| Crystal | Space group | Functional | Average volume per atom [A^3/atom] | lab value |
|---|---|---|---|---|
| rhombohedral bismuth vanadate | R3m | DFT-r2SCAN | 15.4 | BiVO4 (Pbcn): volume = 13.51 Å³/atom (diffraction) |
| monoclinic ordered Cs2.5Rb0.5InBiAs | Cm | r²SCAN+rVV10 | 43.1 | - |